formula & space group & method & formation enthalpy [eV/atom] & expt. \\
\hline
O18 Se5 Sr2 V3 & Pnma & GGA-PBEsol & -1.73 & - \\
anti-NiAs-type chromium monohydride & - & vdW-DF-cx & -0.04 & formation enthalpy = -6 kJ/mol (298 to 423 K) \\
Ca2ZnSi2O7 & P-421m & HSEsol & -2.94 & - \\
hexagonal lanthanum oxysulfide & - & r²SCAN+D4 & -3.51 & formation enthalpy = -1724 kJ/mol (powder, average of compiled experimental values) \\
chiral clathrate Ba6Ge25 & - & r²SCANh & -0.31 & - \\
Y2Fe14B & P42/mnm & r²SCAN+D4 & -0.09 & - \\
C15 CaAl2 & Fd-3m & GGA-PBE & -0.33 & formation enthalpy = -100 kJ/mol \\
rock-salt chromium nitride & Fm-3m & HSE & -0.80 & formation enthalpy = -28.2 kcal/mol (rock salt (B1), 298 K) \\
L12 Pd3Sn & Pm-3m & optB86b-vdW & -0.52 & - \\
AlB2-type hafnium diboride & - & vdW-DF2 & -0.80 & formation enthalpy = -80 kcal/mol (298 K) \\
Ce1 Rh3 & Pm-3m & r²SCAN+rVV10 & -0.65 & - \\
hexagonal YAlO3 & P63/mmc & revPBE+D3 & -3.22 & YAlO3 (perovskite, Pnma): formation enthalpy = -1813.4 kJ/mol (298 K) \\